With r2SCAN, we obtain for YAg2Ga2 (Fmmm) a density of states within about 0.4 eV of the Fermi energy of 0.474 states/eV per atom and a frequency of the highest optical mode at Γ in the computed cell of 250.8 1/cm.

Calculations on Al3ZnSc2 (#166) (-0.75% biaxial strain in the (0001) plane) with PET-OMat-S (machine-learned potential) yield a min. optical phonon freq. at Γ (imag. as negative) of 121.6 1/cm.

With LDA, we obtain for Hf2N2O (#139) a theoretical band gap of 1.77 eV.

Calculations on CuAg2Mo2 (#107) (at 4 GPa) with HSE06 yield a density of states within about 0.2 eV of the Fermi energy of 0.533 states/eV per atom.

With optB88-vdW, we obtain for SnTe (#166) (+1.5% biaxial strain in the (0001) plane, other dimensions held) (remark: doubtful: differences from other cells or methods may come from unequal k-meshes, smearings or other settings) a min. optical phonon freq. at Γ (imag. as negative) of 37.50 1/cm.

Calculations on OsNaCsO4 (#82) with r2SCAN+D3(BJ) yield an E_form of -1.45 eV/atom.

With PBEsol, we obtain for NaGdSe2 (R-3m) (-1.6% biaxial strain in the (0001) plane) a total magnetic moment per atom of 1.75 μB per atom.

Calculations on Al3WHf2 (#166) (+3% uniaxial strain along [0001]) with SG4 yield an average volume per atom of 17.5 Å³ per atom.

Calculations on PbHfO3 (R3m) (at 5 GPa) with PBEsol yield an average volume per atom of 13.7 Å³ per atom. Measurements on PbHfO3 (Pbam) at ambient pressure find a volume of 13.97 Å³/atom (diffraction).

With r2SCAN+rVV10, we obtain for ZnMg3Ge2O8 (#164) a theoretical minimum direct band gap of 3.836 eV.

Calculations on AlInPAs (#160) (at 1 GPa) with optB86b-vdW yield a theoretical band gap of 1.18 eV.

With r2SCAN+SOC, we obtain for Zn4Ag2Au4SrBa (#12) (at 1.5 GPa) a theoretical band gap of 0.00 eV.